First-principles data

- rock salt HfN: PET-MAD-S 1.6 (machine-learned potential) volume 11.6 Å³ per atom [measured: volume 11.53 Å³/atom (diffraction)]
- B2NAs [P-4m2]: revPBE volume 9.7 Å³ per atom